DFT results

r²SCAN+rVV10 run on rhombohedral NiCrF6 (R-3), ε_biax = -3% in the (0001) plane, all other strains zero finished: net moment = 0.00 μB/atom
DFT (PBEsol) run on Ba4SbTe2F (I4/mmm) (remark: doubtful: the gap is so narrow that the bands may be inverted) finished: hole mass (harmonic mean over directions) = 0.250 m_e
r2SCAN meta-GGA run on RuCo3Ag (R3m) finished: volume = 12.9 Å³/atom
PBE0 run on monoclinic Sr4GeSeBr2 (P2/m), keeping the Sr4GeSeI2 lattice finished: theoretical band gap = 1.04 eV
HSE06 hybrid DFT run on rhombohedral PtCo4Ti3 (R-3m) finished: theoretical band gap = 0.00 eV
SevenNet-l3i5+D3(BJ) (machine-learned potential) run on rhombohedral UO2F2 (R-3m) finished: energy of formation = -3.19 eV/atom; vs experimental value: formation enthalpy -1653.5 kJ/mol (single crystal, 298.15 K, solution calorimetry)
PBEsol+SOC run on cubic AgTi (Pm-3m), keeping the TiRu lattice finished: theoretical band gap = 0.00 eV
DFT (PBEsol) run on tetragonal GaCd2LiS4 (I-4) finished: lowest optical phonon at the zone centre (negative if imaginary) = 62.60 cm⁻¹
DFT-LDA run on orthorhombic inverse perovskite Ca3SiO (Pnma), under 4.5 GPa finished: theoretical band gap = 0.00 eV; vs experimental value: Ca3SiO (Pnma) at ambient pressure: band gap 0.87 eV (powder, diffuse reflectance)
r2SCAN meta-GGA run on monoclinic Cr2Ag2O7 (C2/m) finished: lattice constant a = 7.325 Å, lattice constant b = 9.041 Å, lattice constant c = 4.897 Å, density = 4.541 g/cm³, mean distance to the nearest neighbour = 1.770 Å, β of the conventional cell = 103.2 °; vs experimental value: Cr2Ag2O7 (P-1): density 4.77 g/cm³
DFT-LDA run on orthorhombic CS2 (Pnma) (remark: without LO-TO splitting) finished: top optical phonon = 1558 cm-1; vs experimental value: CS2 (Cmce): highest zone-centre phonon 1530 cm⁻¹ (ATR infrared)
DFT-LDA run on Ba2OsAs2 (I4/mmm) finished: net moment = 0.05 μB/atom